{"formula": "Zn6Te5Se", "sg": "I222", "xc": "MACE-MPA-0 (machine-learned potential)", "atomic volume [Å³/atom]": 25.7}
{"formula": "VNi₄Si₃", "sg": "Cmm2, orthorhombic", "xc": "DFT-HSE06", "atomic volume [Å³/atom]": 11.3}
{"formula": "CoMnV₆", "sg": "Cmmm, orthorhombic", "case": "at 10 GPa", "xc": "DFT-PBEsol", "atomic volume [Å³/atom]": 11.5}
{"formula": "HfNb₂O₆", "sg": "C2/c, monoclinic", "xc": "DFT-PBEsol", "atomic volume [Å³/atom]": 11.8}
{"formula": "Al₂CuCo₃", "sg": "P3m1, trigonal", "case": "at 6 GPa", "xc": "MACE-MPA-0 (machine-learned potential)", "atomic volume [Å³/atom]": 11.6}
{"formula": "Fe₉Hf₂Sc", "sg": "R3̄m, rhombohedral", "case": "+4.5% biaxial strain in the (0001) plane", "xc": "PET-OMat-S (machine-learned potential)", "atomic volume [Å³/atom]": 14.3}
{"formula": "InCuSeS", "sg": "Cc, monoclinic", "xc": "DFT-PBEsol", "atomic volume [Å³/atom]": 22.3}
{"formula": "Ge2SnTe4", "sg": "C2/m", "case": "-0.8% biaxial strain in the (001) plane", "xc": "DFT-PBEsol", "atomic volume [Å³/atom]": 28.7}
{"formula": "C20H20AsF6O4S12", "sg": "P-1", "case": "at 2 GPa", "xc": "rVV10", "atomic volume [Å³/atom]": 10.8, "measured": "C20H20AsF6O4S12 (P-1) at ambient pressure: volume 12.47 Å³/atom (293 K, diffraction)"}
{"formula": "Ir₃SmB", "sg": "Pm3̄m, cubic", "case": "+0.75% biaxial strain in the (001) plane", "xc": "DFT-r2SCAN", "atomic volume [Å³/atom]": 15.4}
{"formula": "Zn₆TiY₅", "sg": "Immm, orthorhombic", "xc": "DFT-HSE06", "atomic volume [Å³/atom]": 21.6}
{"formula": "MgLa3N", "sg": "Pmmm", "case": "-2% biaxial strain in the (010) plane", "xc": "DFT-PBEsol", "atomic volume [Å³/atom]": 26.1}
{"formula": "Ga₄NAs₃", "sg": "Cm, monoclinic", "xc": "DFT (LDA)", "atomic volume [Å³/atom]": 19.1}
{"formula": "ZnIr₂Mn", "sg": "R3̄m, rhombohedral", "xc": "MACE-MPA-0 (machine-learned potential)", "atomic volume [Å³/atom]": 13.8}
{"formula": "Mg₄CsSbAs₂", "sg": "P4/mmm, tetragonal", "case": "-1% biaxial strain in the (100) plane", "xc": "PET-OMat-S (machine-learned potential)", "atomic volume [Å³/atom]": 29.1}
{"formula": "AlMnNb", "sg": "P6₃/mmc, hexagonal", "case": "spins alternating (11-20) planes", "xc": "DFT-r2SCAN", "atomic volume [Å³/atom]": 15.7}
{"formula": "NaRb₂SbO₄", "sg": "I4̄, tetragonal", "xc": "DFT-HSE06", "atomic volume [Å³/atom]": 20.3}
{"formula": "CoFe₆", "sg": "R3̄m, rhombohedral", "xc": "MEAM (force field)", "atomic volume [Å³/atom]": 11.7}
{"formula": "Ir₃SnO₈", "sg": "Immm, orthorhombic", "xc": "DFT-PBEsol", "atomic volume [Å³/atom]": 10.9}
{"formula": "HfIrIn5", "sg": "P4/mmm", "xc": "PET-OMat-S (machine-learned potential)", "atomic volume [Å³/atom]": 22.3}
{"formula": "A15 Nb₃Te", "xc": "DFT-HSE06", "atomic volume [Å³/atom]": 17.9}
{"formula": "CoFeNi₈", "sg": "Cmmm, orthorhombic", "xc": "MACE-MPA-0 (machine-learned potential)", "atomic volume [Å³/atom]": 11.0}
{"formula": "La4SiSbSe2", "sg": "Imma", "xc": "DFT-PBEsol", "atomic volume [Å³/atom]": 29.3}
{"formula": "PtNi3", "sg": "I4/mmm", "case": "no spin", "xc": "DFT-r2SCAN", "atomic volume [Å³/atom]": 11.7}
{"formula": "SnCdCu₂Se₄", "sg": "Pmm2, orthorhombic", "xc": "PET-MAD-S 1.6 (machine-learned potential)", "atomic volume [Å³/atom]": 24.7, "measured": "SnCdCu2Se4 (I-42m): volume 24.26 Å³/atom (diffraction)"}
{"formula": "epsilon-Fe₃C", "case": "-2.25% biaxial strain in the (0001) plane", "xc": "PET-OMat-S (machine-learned potential)", "atomic volume [Å³/atom]": 9.9, "measured": "unstrained Fe3C (Pnma): volume 9.70 Å³/atom (320 K, diffraction)"}
{"formula": "lithium niobate-type FeTiO₃", "xc": "DFT-PBEsol", "atomic volume [Å³/atom]": 10.1, "measured": "FeTiO3 (R-3): volume 10.53 Å³/atom (diffraction)"}
{"formula": "A15 IrCr₃", "case": "at 10 GPa", "xc": "DFT-r2SCAN", "atomic volume [Å³/atom]": 11.8, "measured": "IrCr3 (Pm-3n) at ambient pressure: volume 12.85 Å³/atom (diffraction)"}
{"formula": "Ga₂CuPtSr", "sg": "P4/nmm, tetragonal", "case": "+0.5% biaxial strain in the (001) plane", "xc": "r2SCAN+D3(BJ)-ATM", "atomic volume [Å³/atom]": 19.2}
{"formula": "SnAu₄K₄Si", "sg": "C2, monoclinic", "xc": "DFT-r2SCAN", "atomic volume [Å³/atom]": 28.1}
{"formula": "MoP₂", "sg": "Cmc2₁, orthorhombic", "xc": "SevenNet-l3i5 (machine-learned potential)", "atomic volume [Å³/atom]": 14.9}
{"formula": "SnHgLi₂S₂Se₂", "sg": "Fmm2, orthorhombic", "xc": "B1WC", "atomic volume [Å³/atom]": 23.8}